DFT results

crystal; space group; system; functional; remark; result; expt.
Sc3RhNi2 intermetallic; #123; (110) face, film thickness 8.9 Å; DFT-r2SCAN; -; surface energy σ 1.51 J m⁻²; -
YNi2Zn intermetallic; #51; (001) face, film thickness 6.5 Å; DFT-r2SCAN; -; surface energy σ 1.00 J m⁻²; -
CsCu2Cl2I; #11; neutral chlorine self-interstitial, 24-site supercell, all Δμ = 0 relative to the elemental phases; r²SCAN+D3(BJ); doubtful: it includes the strain energy of another functional's geometry; E_form -0.17 eV; -
copper gold oxide (CuAuO2); #194; (10-10) face, film thickness 5.2 Å; DFT-HSE06; -; net spin moment 0.10 Bohr magnetons per atom; -
Ba2Ga3Sn5; P-4m2; neutral Sn vacancy (site 3 of 4), 30-atom cell, from the pure elements; DFT-r2SCAN; -; E_form -0.08 eV; -
ordered LaAl0.5Ga0.5; #63; -; DFT-HSE06; -; calculated VBM–CBM gap 0.00 eV; -
V5Pd; C2/m; (100) surface, 4.4 Å film; SevenNet-l3i5 (machine-learned potential); -; surface energy σ 2.92 J m⁻²; -
Fe2CoPd intermetallic; #123; -; DFT-PBEsol; -; bulk modulus K 202 GPa; -
Au13Cu3 intermetallic; #38; neutral gold vacancy (site 6 of 7), 32-atom supercell; HISS; -; density of electronic states g(E) within roughly 0.4 eV on either side of the Fermi level 0.213 states/eV per atom; -
In2MnTeO8; #65; (100) face, film thickness 9.9 Å; DFT-PBEsol; -; surface energy σ 1.58 J m⁻²; -
GeI2; #166; -; HISS; -; "calculated minimum vertical band gap 2.888 eV; harmonic mean of the directional hole effective masses 1.424 mₑ"; GeI2 (P-3m1): band gap = 2.59 eV (optical measurement)
indium sulfide (In2S3); #167; bromine atom occupying a sulfur lattice site, on 1 of 18 sublattice sites; MACE-MPA-0 (machine-learned potential); -; substitution energy E_sub -0.53 eV; -
MnCu2Zn6; C2/m; (010) surface, 3.8 Å film; HSE12; not the ground state; "density of electronic states g(E) within roughly 0.2 eV on either side of the Fermi level 0.306 states/eV per atom; largest single-site spin moment (m_max) 4.387 μ_B"; -
titanium selenide (Ti3Se2); #139; -; rVV10; -; frequency of the lowest Γ-point optical mode (negative values denote imaginary frequencies) 80.49 cm⁻¹; -
TaSe2H; #160; 2D sheet, 2-layer slab; DFT (LDA); -; electron affinity 4.00 eV; -
RhCo2Ni intermetallic; #99; neutral rhodium vacancy, 32-site supercell, all Δμ = 0 relative to the elemental phases; DFT-r2SCAN; -; E_form 1.25 eV; -